Computed values

According to DFT-LDA, a neutral Ba vacancy in Ba2 O6 Ta1 Zr1 in P4/mmm (supercell size: 30 atoms, reference: pure elements) (remark: doubtful: it includes the strain energy of another functional's geometry) has a formation energy of 3.30 eV.
At the HSE06@PBE level, the (101̄1) surface of lonsdaleite (carbon) in P6₃/mmc (slab thickness 4.8 Å, H-passivated) shows a computed smallest direct gap of 3.897 eV. In the lab, bulk C (diamond) shows a smallest direct gap of 7.3 eV (E0' transition).
According to WC, As2 In6 P3 Sb1 in P31m has a bulk modulus of 58 GPa.
According to PBE+D3(BJ), the (110) surface of B3 aluminum phosphide (17.4 Å thick film) (remark: doubtful: it includes the strain energy of another functional's geometry) has a surface energy of 1.17 J/m2.
At the DFT (PBEsol) level, the (10-10) surface of TaN in P-62m (16.5 Å film) shows a density of states within about 0.2 eV of the Fermi level of 0.245 states/eV per atom.
According to DFT (PBE), the (0001) surface of ordered Sn₀.₅Ge₀.₅ in R3̄m (slab thickness 21.2 Å, H-passivated) has an electron affinity of 4.31 eV.
At the DFT (r2SCAN) level, the (110) surface of γ-titanium aluminide (8.0 Å thick film) shows a work function of 4.11 eV.
According to rev-vdW-DF2, an atomically thin sheet of ordered FeS₀.₅Se₀.₅ in P4mm (2 layers thick) (remark: doubtful) has a density of states within about 0.2 eV of the Fermi level of 0.624 states/eV per atom.
According to PBE+D3(BJ), a Fe-for-Ga substitution (site 6 of 8) in ordered GaSe₀.₇₅S₀.₂₅ in P3m1 (1 out of 24) has a lattice constant a of 3.747 Å, a lattice constant c of 31.28 Å, a mean distance from the doped site to its 4 nearest neighbours of 2.308 Å and a change in volume per atom of -0.630 %.
According to rev-vdW-DF2, a neutral Te vacancy (site 6 of 8) in Bi1 Ge2 Sb3 Te8 in Pm (28-atom supercell) has a mean outward shift of the defect site's first shell of neighbours of -0.153 Å and a largest shift of a host atom of 0.357 Å.
At the optB88-vdW level, a Bi-for-Te substitution (next to 3 Zr) in Hf1 Se2 Te2 Zr1 in P3m1 (with 25% bismuth) shows a density of states within about 0.4 eV of the Fermi level of 0.279 states/eV per atom.
According to PBEsol0, ordered Sn₀.₂₅Si₀.₂₅Ge₀.₅ in P4̄m2 has a computed widest gap near the Fermi level of 1.284 eV and a computed gap between filled and empty levels of 1.284 eV.
According to DFT (PBEsol), Y2GaAlO6 in R3 has a lattice constant a of 5.275 Å and a lattice constant c of 14.30 Å.
At the vdW-DF-cx level, Se (selenium) in C2 (remark: doubtful: it relaxed to a cell whose proportions differ from the given one's by over 8%) shows a volume of 25.2 Å³/atom. Measurements on Se (P21/c) find a volume of 29.25 Å³/atom (150 K, diffraction).
At the DFT (r2SCAN) level, a neutral N interstitial in Ta2W2GeSi7 in Cm (36-atom cell) shows a density of states within about 0.4 eV of the Fermi level of 0.239 states/eV per atom.
At the DFT-LDA level, a Ti-for-Bi substitution in a sheet of Bi1 S3 Sb1 (1 out of 4) (remark: doubtful) shows a work function of 4.89 eV.
At the DFT (PBE) level, the (110) surface of Ge (germanium) (slab thickness 10.0 Å, H-passivated) shows an ionization energy of 4.36 eV.
According to DFT (PBE), the (11-20) surface of TaNbCN in R3m (9.5 Å film) has a surface energy of 2.63 J/m2.
At the DFT (PBE) level, a neutral Si vacancy (site 2 of 5) in ordered Ge₀.₅Si₂.₅N₄ in Pm (28-atom supercell) shows a mean outward shift of the defect site's first shell of neighbours of 0.082 Å and a largest shift of a host atom of 0.147 Å.
At the DFT (PBEsol) level, a neutral S interstitial in galena (PbS) in Fm-3m (32-atom cell, S-rich) shows a formation energy of 1.86 eV.
According to DFT (PBE), a Hf-for-Zr substitution (next to 6 C) in C3 N1 Zr4 in R3̄m (with 6.25% hafnium) has a density of states within about 0.4 eV of the Fermi level of 0.171 states/eV per atom.
According to DFT (PBEsol), a Cl-for-S substitution in CdS (cadmium sulfide) in P3̄m1 (1 out of 18) has a computed widest gap near the Fermi level of 0.327 eV and a computed gap between filled and empty levels of 0.000 eV. Experimentally, undoped CdS (P63mc) has a band gap of 2.42 eV (bulk).
According to DFT (PBE), the (111) surface of Cu3Pt in Pm-3m (4.2 Å film) (remark: doubtful: the k-mesh, or the interpolation on it, may be too coarse) has a work function of 5.03 eV.
At the DFT (PBEsol) level, Al5GaN4P2 in P31m shows a computed band gap of 0.92 eV.